Benchmark for C10H10O4 (P21/c)

### Volume
| source | value | notes |
|---|---|---|
| r²SCAN+rVV10 | 9.34 Å³/atom | calculated |
| experiment | 10.31 Å³/atom | 293 K, diffraction |
| experiment | 9.22 Å³/atom | 100 K, diffraction |